DFT results

When Fe2CoIr6 (space group #162) (under biaxial strain of +3% in the (0001) plane) is calculated with PET-OMat-S (machine-learned potential), the energy relative to the unstrained cell is 41.92 meV/atom and the mean in-plane stress, positive in tension is 15.51 GPa. We ran r2SCAN meta-GGA on MgZn2O3 (space group #71) and found that its calculated band gap is 2.37 eV. When MgZn2O3 (alloy, P63mc) is measured, the band gap is 3.99 eV (film, optical transmission).